Computed values

compound  space group  functional  result  measured
Ta13W3  Amm2  r2SCAN  intraband plasma frequency 6.95 eV; rms electron group velocity at E$_{F}$ 5.54 ×10⁵ m/s; ρ$_{0}$ × λ 5.92 ×10⁻¹⁶ Ω m²; smallest principal plasma frequency 6.89 eV; largest intraband plasma frequency 7.06 eV; ρλ along the most favorable axis 5.71 ×10⁻¹⁶ Ω m²  -
SnCd$_{2}$K$_{2}$Te$_{4}$  C2/m  HSE06  calculated E$_{g}$ (direct) 1.73 eV; calculated energy gap including spin-orbit interaction 1.43 eV; calculated min. direct gap (incl. SOC) 1.69 eV  -
VK$_{3}$Te$_{4}$  I-43m  r2SCAN + spin-orbit coupling  depth of the split-off band below the valence-band maximum 0.42 eV; spin splitting of the valence band 1 meV; CB spin splitting 1 meV  -
RbCrUO$_{6}$(OH)·H$_{2}$O  P2$_{1}$/c  r2SCAN  volume per atom 14.5 Å3/atom  volume = 14.31 Å³/atom (296 K, diffraction)
WV$_{5}$Si$_{2}$  P-4m2  r2SCAN  intraband plasma frequency 2.85 eV; rms electron group velocity at E$_{F}$ 1.84 ×10⁵ m/s; ρ$_{0}$ × λ 12.6 ×10⁻¹⁶ Ω m²; smallest principal plasma frequency 2.57 eV; largest intraband plasma frequency 2.97 eV; ρλ along the most favorable axis 11.8 ×10⁻¹⁶ Ω m²  -
ZnNi$_{2}$La$_{2}$  Immm  r2SCAN  CIE L* 80; CIE a* 0.00; b* -1; chroma in the CIE L*a*b* colour space 1  -
Na$_{2}$Cs$_{3}$Cl$_{5}$  Immm  r2SCAN+rVV10  d$_{NN}$(Na–Cl) 2.68 angstrom; d$_{NN}$(Cs–Cl) 3.50 angstrom  -
Cu$_{2}$RbIBr$_{2}$  P2$_{1}$/m  r2SCAN+rVV10  mean Bader atomic volume of rubidium 28.3 Å3; mean Bader atomic volume of copper 13.9 Å3; mean Bader atomic volume of iodine 42.0 Å3; mean Bader atomic volume of bromine 35.7 Å3  -
Zn$_{2}$PtSc  Pmmn  r2SCAN  11 component of the elastic stiffness tensor in Voigt notation 203 GPa; 12 component of the elastic stiffness tensor in Voigt notation 100 GPa; 13 component of the elastic stiffness tensor in Voigt notation 64.9 GPa; 22 component of the elastic stiffness tensor in Voigt notation 184 GPa; 23 component of the elastic stiffness tensor in Voigt notation 110 GPa; 33 component of the elastic stiffness tensor in Voigt notation 167 GPa  -
C10H14FN5O5  P21  HSE06  calculated E$_{g}$ (direct) 4.85 eV; calculated energy gap including spin-orbit interaction 4.85 eV  -
Gd5AgS8  I-4  r2SCAN  principal component of the electric field gradient at the silver site 6.40 ×10²¹ V/m²; electric field gradient asymmetry η at the silver nucleus 0.00  -
Sr2PtSbN  P4/mmm  r2SCAN+rVV10  reflectivity at 450 nm 47 %; reflectivity at 550 nm 49 %; reflectivity at 633 nm 46 %; reflectivity at 650 nm 46 %  -
Sr2GdRuO6  I4/m  r2SCAN  first-order pressure coefficient of the electronic gap -8.6 meV/GPa; calculated volumetric deformation potential of the energy gap 1.23 eV; calculated derivative of the smallest direct gap with respect to ln V 0.41 eV; logarithmic volume derivative of the magnetic moment 0.07; inverse volume compressibility 143 GPa  -
TaCo$_{2}$LaBa$_{2}$O$_{8}$  P2/m  r2SCAN+U  mean Bader atomic volume of barium 21.7 Å3; mean Bader atomic volume of lanthanum 17.4 Å3; mean Bader atomic volume of cobalt 10.2 Å3; mean Bader atomic volume of tantalum 8.9 Å3; mean Bader atomic volume of oxygen 12.7 Å3  -
RbTlCdBr6  P312  r2SCAN+rVV10  d$_{NN}$(Cd–Br) 2.77 angstrom; d$_{NN}$(Tl–Br) 2.77 angstrom; d$_{NN}$(Rb–Br) 3.36 angstrom  -
InZn$_{2}$Mg$_{2}$  Cmmm  r2SCAN  nearest-neighbour Zn–Zn distance 2.52 angstrom; d$_{NN}$(Zn–In) 2.80 angstrom; d$_{NN}$(Mg–Zn) 2.88 angstrom  -